Simulation summary

| Crystal | Space group | System | Method | Remark | Total magnetic moment per atom [μB per atom] | experimental value |
|---|---|---|---|---|---|---|
| trimanganese silicide | Pm-3n | on the lattice of Mo3Si | LDA | - | 1.1 | - |
| Nb2IrCo3 | R-3m | on the lattice of Zr2IrCo3 | WC | - | 0.3 | - |
| Ti2FeIr2PdAl2 | P-4m2 | +2% biaxial strain in the (001) plane | LAK | - | 0.1 | - |
| Ru2CoCu | R-3m | - | AM05 | doubtful | 0.2 | - |
| ilmenite-type nickel titanate | - | +1.5% uniaxial strain along [1-100] | r2SCAN0 | not the ground state | 0.4 | unstrained NiTiO3 (R-3): saturation moment per atom = 0.446 μB (in a saturating field, 1.5 K, pulsed-field magnetisation) |
| Cu2MoBr6 | R-3 | - | PBEsol+SOC | - | 0.2 | - |
| nickel digermanide | Fm-3m | on the lattice of NiSi2 | rSCAN | - | 0.0 | - |
| CuC2N2S2 | P-1 | - | rVV10 | - | 0.0 | - |
| CoRhF6 | R-3 | - | PBEsol | - | 0.5 | - |
| CoCu3 | C2/m | - | r²SCAN | - | 0.5 | - |
| cubic perovskite BaFeO3 | - | at 6 GPa | sX-LDA | - | 0.8 | BaFeO3 (cubic perovskite, Pm-3m) at ambient pressure: saturation moment per atom = 0.7 μB (powder, in a saturating field, magnetisation) |
| TiBr2Cl | P1 | - | HLE17 | - | 0.2 | - |
| L12 PtNi3 | Pm-3m | +2% biaxial strain in the (110) plane | HSE06 | doubtful: the cells may be in different spin or electronic states, so their differences needn't come from the stated change | 0.8 | unstrained PtNi3 (Cu3Au type (L1_2), ordered, Pm-3m): saturation moment per atom = 0.38 μB (annealed, ordered; extrapolated to 0 K) |
| ordered CeZnAl2Si0.5Ge0.5 | Amm2 | - | PBEsol | - | 0.1 | - |
| cesium hexafluoroosmate(V) | R-3 | +3% uniaxial strain along [1-100], other dimensions held | PBEsol | - | 0.4 | - |
| ordered Fe2Sb0.5As0.5 | Imma | - | r²SCAN | - | 1.8 | - |